compound  symmetry  functional  formation energy per atom [eV/atom]  experiment
B1 magnesium sulphide  -  OFR2  -1.53  formation enthalpy -347 kJ/mol, or -1.8 eV/atom (298 K)
Na7Co2O6  C2/c  vdW-DF-cx  -1.29  -
monazite neodymium orthophosphate  -  revPBE+D3  -2.94  formation enthalpy -1965 kJ/mol (monazite, powder, 298.15 K, high temperature drop solution calorimetry)
strontium nitrate  Pa-3  MS2  -1.09  formation enthalpy -978.2 kJ/mol (298 K)
Be2SiO4  R-3  PBE  -2.76  formation enthalpy -2145.6 kJ/mol, or -3.1768 eV/atom (298 K)
Ba2BiFeS5  Pnma  HSE06, corrected for spin-orbit coupling  -1.36  -
Nb3Ir  Pm-3n  revTPSS  -0.41  -
La3CuGeSe7  P6_3  SCAN  -1.60  -
AsSeI  P2_1/c  r2SCANh  -0.19  -
Fe2MnSi  Fm-3m  r²SCAN  -0.18  -
erbium(III) chloride  C2/m  BEEF-vdW, with its ensemble's spread  -2.45  formation enthalpy -231.8 kcal/mol (298 K, solution calorimetry)
Na2CdSnS4  C2  SCAN  -0.93  -
Cr3B4  Immm  LAK  -0.30  formation enthalpy -281.2 kJ/mol (orthorhombic, 298 K)
URu2Si2  I4/mmm  r2SCAN+D3  -0.82  -
Cu2MnAl Heusler alloy  Fm-3m  AM05  -0.10  -
Ni2TiIn  Fm-3m  rev-vdW-DF2  -0.37  formation enthalpy -114 kJ/mol (298 K, direct reaction calorimetry)